Computed values

Ag₃IrNb₂S₆ (R-3m) by r2SCAN+rVV10 → net magnetic moment μ 0.00 Bohr magnetons per atom
YP₁₂I₃ (P-1) by r2SCAN+rVV10 → net magnetic moment μ 0.00 Bohr magnetons per atom
Sn₄O₇ (Pm), NSP calculation by r2SCAN+rVV10 → mass density 6.82 g/cc, cohesive energy 4.81 eV/atom, DOS at EF 0.008 per eV per atom
ordered Hf₀.₅Zr₀.₅O₂ (P-4m2) by r2SCAN, of the electrons alone, at long wavelengths → index of refraction 2.214, optical birefringence 0.120
CaOs₂Al₂B (P4/mmm) by r2SCAN+rVV10 → mass density 8.29 g/cc, decomposition energy (negative if stable) 39 meV atom⁻¹, cohesive energy 5.94 eV/atom, DOS at EF 0.41 per eV per atom
SrZn₂N₂ (P-3m1) by HSE06 hybrid DFT → V/N 13.4 Å^3/atom
CsCuZrSe₃ (Cmcm), gap: own, wavelength: 589, thickness: 500 by r2SCAN+rVV10 with independent particles and r2SCAN+rVV10's gap → IPA optical dielectric constant 9.37
MgAl₄Sb₅ (I-4) by r2SCAN+rVV10 → V/N 29.9 Å^3/atom
Li₂CaBi₂ (I4/mmm) by r2SCAN+rVV10 → mass density 6.10 g/cc, cohesive energy 2.75 eV/atom, DOS at EF 0.286 per eV per atom
TeSe5 (C2) by optB86b-vdW → formation energy from the elements -0.01 eV/atom
UZr2C3 (Immm) by linear response in LDA → maximum Stoner factor 0.62
HfSiTe₄ (Cmc2₁) by HSE06 hybrid DFT → computed smallest valence-to-conduction band separation at the same k-point 0.91 eV
rock-salt ZnO (Fm-3m) by r2SCAN meta-GGA → incompressibility 193 GPa [lab value: bulk modulus 202.5 GPa (powder, 300 K, high-pressure X-ray diffraction)]
Nd₂WO₆ (P2₁2₁2₁) by HSE06 hybrid DFT (remark: 4f levels left out) → computed smallest valence-to-conduction band separation at the same k-point 4.89 eV
Li₂VO₂N (Imm2) by HSE06 hybrid DFT → computed smallest valence-to-conduction band separation at the same k-point 3.97 eV
TlIF₄ (C2/m) by HSE06 hybrid DFT → formation energy from the elements -1.56 eV/atom